crystal	space group	case	functional	result	observed
SnHfS4	-	ultrathin sheet	rSCAN	ionization potential 6.91 eV	-
cubic K3Bi	Fm-3m	-	PET-OMat-S (machine-learned potential)	average volume per atom 41.7 Å³ per atom	K3Bi (P63/mmc): volume = 45.17 Å³/atom (diffraction)
SnO	-	ultrathin sheet	MS2	conduction band minimum below the vacuum level 2.57 eV	-
YSc3InN5	I4mm	-	rSCAN	computed direct band gap 0.536 eV	-